First-principles data

InPO4 in Pmn21 | DFT (r2SCAN) | V/N: 12.2 A^3/atom [experiment: InPO4 (Cmcm): volume = 11.75 Å³/atom (diffraction)]